PtV2S6 (space group C2/m), +1% uniaxial strain along [010] by rVV10 => volume 18 Å³ per atom
Ti3Pd5 (space group No. 123), pressure: 10 GPa by DFT (r2SCAN) => volume 15 Å³ per atom
C12H14Cl2N2O8 (space group No. 2) by r²SCAN+D3(BJ) => volume 10 Å³ per atom [experimental value: volume 10.17 Å³/atom (120 K, diffraction)]
SnClI (space group No. 62) by r²SCAN+rVV10 => volume 32 Å³ per atom
SrNiCl6 (space group No. 148) by hybrid DFT (HSE06) => volume 25 Å³ per atom
Ga3B2SbN3As3 (space group No. 157), pressure: 4.5 GPa by PET-OMat-S (machine-learned potential) => volume 15 Å³ per atom
platinum (space group No. 166), ε_biax = +2% in the (0001) plane by DFT (PBEsol) => volume 15 Å³ per atom [experimental value: unstrained Pt (Fm-3m): volume 15.08 Å³/atom (diffraction)]
Pt5IrGe3 (space group Amm2) by DFT (PBEsol) => volume 15 Å³ per atom